compound & symmetry & case & expt. & theory & result \\
\hline
Co4Ga3Al & I4/mmm & - & - & r²SCAN & average volume per atom 12 A^3/atom \\
wurtzite CdS & P63mc & (10-10) surface, atoms: as cut & CdS (P63mc): ionisation energy 7.21 eV, electron affinity 4.5 eV & r2SCAN+rVV10 & E$_{vac}$ − E$_{VBM}$ (semilocal DFT) 5.50 eV; CBM depth below vacuum (semi-local functional) 3.89 eV \\
FeCo$_{2}$Ni$_{2}$ & Cmmm, orthorhombic & - & - & r²SCAN & ΔE$_{f}$ -0.1 eV/atom \\
Pa3Ge & I-42m & (100) surface & - & r²SCAN & workfunction 3.2 eV \\
PbTi$_{2}$O$_{5}$ & Pnma, orthorhombic & without spin polarization & - & r2SCANh & ΔE$_{f}$ -2.8 eV/atom \\
Y2Ni2S & R-3m & (01-15) surface & - & PBEsol & surface energy γ 1.1 J/m^2 \\
Ni$_{9}$Ir$_{2}$Zn & P-3m1, trigonal & - & - & r²SCAN & ΔE$_{f}$ 0.0 eV/atom \\
Na$_{23}$AgSi$_{12}$O$_{36}$ & P1, triclinic & - & - & HSE06 & average volume per atom 13 A^3/atom \\
Ba$_{6}$Ga$_{2}$O$_{9}$ & I4/m, tetragonal & - & - & r²SCAN & density ρ 6.00 g/cm³; E$_{hull}$ (compound itself excluded from the hull) -13 meV per atom; cohesive energy per atom 5.25 eV/atom \\
SrHg$_{4}$O$_{5}$ & I4/m, tetragonal & - & - & r²SCAN & shear elastic modulus 22 GPa; tensile modulus 63 GPa \\
Cu2S & P-31c & - & Cu2S (P43212): volume 15.02 Å³/atom (diffraction) & r²SCAN & average volume per atom 15 A^3/atom \\
Sr$_{9}$Lu$_{3}$ScGa$_{2}$O$_{18}$ & P-3c1, trigonal & - & - & an estimate of Ce³⁺'s light (PBEsol ΔSCF and a learned potential's force constants, scaled to measurement) & estimated Ce³⁺ 5d–4f photoluminescence (PL) energy 1.62 eV \\
VO(AsO4)·3H2O & P-4 & (001) surface & - & r2SCAN+rVV10 & E$_{vac}$ − E$_{VBM}$ (semilocal DFT) 8.03 eV; CBM depth below vacuum (semi-local functional) 5.52 eV \\
Fe$_{2}$GaB$_{2}$ (010) surface & Cmmm, orthorhombic & - & - & r²SCAN & workfunction 4.8 eV \\
LiBe$_{2}$BO$_{4}$ & Pc, monoclinic & - & - & r²SCAN & average volume per atom 7 A^3/atom \\
stillwellite-type BaBAsO$_{5}$ & - & - & - & derived from a search for surface states (r2SCAN) & bulk bandgap retention at the surface with a semilocal functional 94 % \\